{"compound": "La5CoSi2", "space_group": "Fmmm", "method": "r²SCAN", "largest atomic magnetic moment [Bohr magnetons]": 1.60, "saturation magnetization [T]": 0.00, "absolute spin polarisation at the Fermi level [%]": 0.0, "energetic preference for ferromagnetism over the lowest-lying alternative ordering [meV per magnetic atom]": -38}
{"compound": "GdHg2In5", "space_group": "I4/mmm", "method": "r²SCAN", "largest atomic magnetic moment [Bohr magnetons]": 7.21, "saturation magnetization [T]": 0.00, "absolute spin polarisation at the Fermi level [%]": 0.0, "energetic preference for ferromagnetism over the lowest-lying alternative ordering [meV per magnetic atom]": -16}
{"compound": "MnZn7", "space_group": "Fm-3m", "method": "r²SCAN", "largest atomic magnetic moment [Bohr magnetons]": 3.40, "saturation magnetization [T]": 0.00, "absolute spin polarisation at the Fermi level [%]": 0.0, "energetic preference for ferromagnetism over the lowest-lying alternative ordering [meV per magnetic atom]": -84}
{"compound": "BaPdPb", "space_group": "P6_3/mmc", "method": "PBE", "largest atomic magnetic moment [Bohr magnetons]": 0.04, "saturation magnetization [T]": 0.03, "absolute spin polarisation at the Fermi level [%]": 26}
{"compound": "Sr2CoO3Cl", "space_group": "P4/nmm", "method": "PBE", "largest atomic magnetic moment [Bohr magnetons]": 2.16, "saturation magnetization [T]": 0.00, "absolute spin polarisation at the Fermi level [%]": 0.0, "energetic preference for ferromagnetism over the lowest-lying alternative ordering [meV per magnetic atom]": -128, "observed": "ordered moment = 2.82 μB (for Co, 3 K, neutron powder diffraction)"}
{"compound": "Ca2NiO4", "space_group": "I4/mmm", "method": "r²SCAN", "largest atomic magnetic moment [Bohr magnetons]": 0.21, "saturation magnetization [T]": 0.03, "absolute spin polarisation at the Fermi level [%]": 50, "energetic preference for ferromagnetism over the lowest-lying alternative ordering [meV per magnetic atom]": 5}
{"compound": "Tl3CuF6", "space_group": "C2/m", "method": "r²SCAN", "largest atomic magnetic moment [Bohr magnetons]": 1.13, "saturation magnetization [T]": 0.00, "energetic preference for ferromagnetism over the lowest-lying alternative ordering [meV per magnetic atom]": -37}
{"compound": "NaMnO2", "space_group": "Cmcm", "method": "r²SCAN+U", "largest atomic magnetic moment [Bohr magnetons]": 3.32, "saturation magnetization [T]": 0.00, "energetic preference for ferromagnetism over the lowest-lying alternative ordering [meV per magnetic atom]": -50, "observed": "NaMnO2 (C2/m): ordered moment = 2.92 μB (for Mn, neutron powder diffraction)"}